Computed values

According to GFN1-xTB (tight binding), 2H-WS$_{2}$ (space group P6$_{3}$/mmc) (ε$_{biax}$ = +0.75% in the (0001) plane) (remark: doubtful: it relaxed to a cell whose proportions differ from the given one's by over 8%) has a volume per atom of 17.3 Å^3/atom. Experiment gives unstrained WS2 (P63/mmc) a volume of 17.68 Å³/atom (diffraction). At the PET-OMat-S+D3(BJ) (machine-learned potential) level, GeIBr2 (space group C2/m) shows a volume per atom of 38.0 Å^3/atom.